Calculated properties

SevenNet-l3i5 (machine-learned potential) predicts that monoclinic iron(III) arsenate (remark: not the ground state) has a V/N of 13.2 Å3/atom. In the lab, it shows a volume of 12.36 Å³/atom (diffraction).